Computed values

Q: What does HSE06 give for YVO4 (I41/amd)?
A: The calculated direct gap E_g,dir is 4.449 eV.
Experimentally, it has a band gap of 3.8 eV (zircon, single crystal, optical absorption and reflectance).

Q: What does BLYP give for Sc3Se2S (Immm)?
A: The density of states N(E) averaged over approximately E_F ± 0.2 eV is 0.565 states/eV per atom.

Task: estimate the PBEsol result for PbCd3Se3Te (Pmm2) (-3% biaxial strain in the (010) plane).
Answer: ΔE vs. the undeformed cell 7.811 meV per atom and direction-averaged in-plane stress σ_ip (positive for tension) -1.228 GPa

Task: estimate the HSE06 result for MgLiNaCl4 (P2/m) (remark: doubtful: it includes the strain energy of another functional's geometry).
Answer: ΔE_mix vs. Cmmm Li2MgCl4 and Cmmm Na2MgCl4 -1.116 meV per atom

Q: What does PET-OMat-S (machine-learned potential) give for LaCu4In (F-43m) (-2% biaxial strain in the (001) plane) (remark: without LO-TO splitting)?
A: The ω_max(Γ) is 225 cm-1.

Q: What does SCAN+rVV10 give for Pt2CuIn (I4/mmm)?
A: The mean atomic volume is 15 Å^3/atom.

Task: estimate the HSE06 result for ZnCd3Mg2O6 (C2).
Answer: Mg–neighbour distance averaged over the 4 closest atoms 1.983 Å and Cd–neighbour distance averaged over the 4 closest atoms 2.187 Å

Q: What does HSE06 give for AlNaTe2 (I-42d) (cell parameters taken from AgAlTe2)?
A: The calculated direct gap E_g,dir is 3.553 eV.

Q: What does PBEsol give for Al3Ga3InAs7 (R3m)?
A: The mean atomic volume is 24 Å^3/atom.

Q: What does MACE-MPA-0 (machine-learned potential) give for NbVSi (P4/nmm)?
A: The stiffness matrix element C44 is 92.19 GPa and the ν_H is 0.297.

Task: estimate the PBEsol result for Al6WNbNi4 (C2/m).
Answer: Debye temperature from elastic constants 465.9 K

Task: estimate the Stillinger-Weber (force field) result for Zn3Cd2S2Se3 (Imm2) (+1% isotropic strain within the (001) plane).
Answer: ΔE vs. the undeformed cell 1.542 meV per atom and direction-averaged in-plane stress σ_ip (positive for tension) 1.058 GPa